{"compound": "GaAl3N4", "space_group": "Cm", "system": "substitutional cadmium impurity at the gallium site (site 1 of 2), 1 in every 4 substituted", "method": "r2SCAN meta-GGA", "ΔE_sub [eV]": 4.3}
{"compound": "GeTiO3", "system": "free-standing 2D crystal", "method": "DFT (PBEsol)", "E_vac − E_CBM [eV]": 4.0}
{"compound": "NbMoCr2Al2C2", "space_group": "P3m1", "method": "DFT-LDA", "remark": "doubtful: the average over energy may be far from the value at the Fermi level itself, and can even change the other way", "near-Fermi-level density of states (DOS, window half-width ≈ 0.4 eV) [states/eV per atom]": 0.667}
{"compound": "LiAlW2O8", "space_group": "P2", "method": "DFT (PBE)", "computed maximum gap around the Fermi energy [eV]": 3.037, "computed energy gap between occupied and unoccupied states [eV]": 3.037}
{"compound": "TaW", "system": "(100) slab, ~11 Å thick, outermost W replaced by Al", "method": "DFT (PBEsol)", "work function φ [eV]": 3.6}
{"compound": "(11-20) AuGaSTe surface", "space_group": "R3m", "system": "slab thickness = 4.3 Å", "method": "DFT (PBE)", "surface energy [J/m^2]": 0.0}
{"compound": "O3-type sodium thiochromite", "system": "neutral sulfur vacancy, simulation box of 28 atoms", "method": "mBJ", "net spin magnetization integrated over the cell [μB]": 21, "maximum local spin moment [μB]": 2.846}
{"compound": "NiAg", "system": "(110) slab, ~8 Å thick, outermost Ag replaced by Li", "method": "DFT (PBEsol)", "net spin moment [μB/atom]": 0.2}
{"compound": "InGaS2", "space_group": "R3m", "method": "PET-OMAD-S+D3(BJ) (machine-learned potential)", "lowest Γ-point phonon frequency excluding acoustic modes (imaginary reported as negative) [cm^-1]": 41.88}
{"compound": "(1 0 0) Au3In surface", "space_group": "Pmmn", "system": "slab thickness = 7.1 Å", "method": "LDA (VWN)", "remark": "doubtful: it includes the strain energy of another functional's geometry", "surface energy [J/m^2]": 1.0}
{"compound": "(1 1 0) xenotime yttrium(III) phosphate surface", "space_group": "I41/amd", "system": "slab thickness = 4.9 Å", "method": "r2SCAN meta-GGA", "E_vac − E_CBM [eV]": 2.6}
{"compound": "Zn4TeO3", "space_group": "P-43m", "method": "RPBE", "remark": "doubtful: it includes the strain energy of another functional's geometry", "enthalpy of formation [eV atom⁻¹]": -0.8}
{"compound": "Ti3CN2", "space_group": "P21/m", "system": "substitutional boron impurity at the nitrogen site (site 1 of 2), 12.5% B-doped", "method": "DFT-LDA", "unit-cell parameter a [angstrom]": 5.174, "b [angstrom]": 2.988, "lattice parameter c [angstrom]": 7.318, "average nearest-neighbor distance at the 6-coordinate dopant site [angstrom]": 2.138, "relative variation of the volume per atom [%]": 1.385}
{"compound": "LiCoAs", "space_group": "P4/nmm", "method": "MS2", "near-Fermi-level density of states (DOS, window half-width ≈ 0.4 eV) [states/eV per atom]": 0.486}
{"compound": "HfGeO4 (hafnium germanate)", "space_group": "Cmmm", "system": "neutral germanium vacancy, 24-atom supercell, referenced to the pure elements", "method": "MACE-MPA-0 (machine-learned potential)", "ΔE_f [eV]": 10.2}
{"compound": "Zr4TeS3Se4", "system": "free-standing 2D crystal", "method": "DFT (PBE)", "enthalpy of formation [eV atom⁻¹]": -1.4}
{"compound": "Zn4HfSnO8", "space_group": "F-43m", "method": "DFT (PBEsol)", "B_0 [GPa]": 170}
{"compound": "(0 0 1) NbPS surface", "space_group": "Immm", "system": "slab thickness = 17.9 Å", "method": "LDA (VWN)", "near-Fermi-level density of states (DOS, window half-width ≈ 0.2 eV) [states/eV per atom]": 0.432}
{"compound": "GeSb2Te4 (GST-124)", "space_group": "R3m", "system": "free-standing 2D crystal, 1L nanosheet", "method": "r2SCAN+rVV10", "cleavage energy E_cl [J/m^2]": 0.3}
{"compound": "Zr5Te4", "space_group": "I4/m", "system": "(110) surface, 22.8 Å film", "method": "r2SCAN meta-GGA", "work function φ [eV]": 3.6}
{"compound": "fcc nickel", "method": "RPBE", "near-Fermi-level density of states (DOS, window half-width ≈ 0.2 eV) [states/eV per atom]": 1.652, "⟨v_F⟩ [10⁵ m/s]": 2.867, "spin polarization near the Fermi level [%]": -79.14, "maximum local spin moment [μB]": 0.709, "lab value": "ordered moment = 0.62 μB (for Ni, neutron scattering)"}
{"compound": "Zr2CN", "space_group": "P-3m1", "system": "neutral C vacancy (site 1 of 2), 36-atom cell", "method": "DFT (PBE)", "average outward displacement of the defect's nearest neighbors [angstrom]": 0.107, "maximum host-atom displacement Δr_max [angstrom]": 0.127}
{"compound": "AlGaF6", "space_group": "R-3", "system": "neutral F interstitial, 32-atom cell", "method": "DFT (PBE)", "maximum host-atom displacement Δr_max [angstrom]": 0.197}
{"compound": "beta-gallium monotelluride", "system": "free-standing 2D crystal, 1L nanosheet", "method": "DFT-LDA", "E_vac − E_CBM [eV]": 4.0}
{"compound": "(11-20) SiTiN2 surface", "space_group": "R-3m", "system": "slab thickness = 8.3 Å", "method": "DFT (PBE)", "surface energy [J/m^2]": 2.2}
{"compound": "LiTiO2", "space_group": "I41/amd", "system": "neutral carbon interstitial, 32-atom supercell, referenced to the pure elements", "method": "RPBE", "remark": "doubtful: it includes the strain energy of another functional's geometry", "ΔE_f [eV]": 5.3}
{"compound": "β-gallium mononitride", "method": "r2SCAN meta-GGA", "volume per atom [Å3/atom]": 11, "lab value": "GaN (P63mc): volume = 11.52 Å³/atom (diffraction)"}
{"compound": "MgZnSe2", "space_group": "R3m", "method": "PBE0@PBE", "computed band gap [eV]": 3.3}
{"compound": "(0 0 1) MoGeSi surface", "space_group": "Cmcm", "system": "slab thickness = 9.3 Å", "method": "optB88-vdW", "remark": "doubtful: it includes the strain energy of another functional's geometry", "surface energy [J/m^2]": 2.0}
{"compound": "ScY2AlO6", "space_group": "P-6m2", "method": "DFT (PBE)", "enthalpy of formation [eV atom⁻¹]": -3.4}
{"compound": "β-trisilicon tetranitride", "space_group": "P63/m", "method": "PBEsol+D3(BJ)", "computed maximum gap around the Fermi energy [eV]": 4.016, "computed energy gap between occupied and unoccupied states [eV]": 4.016, "lab value": "Si3N4 (amorphous): band gap = 5.0 eV (298 K)"}
{"compound": "(11-20) Li2IrReO6 surface", "space_group": "R-3", "system": "slab thickness = 10.3 Å", "method": "DFT-LDA", "computed band gap [eV]": 0.0}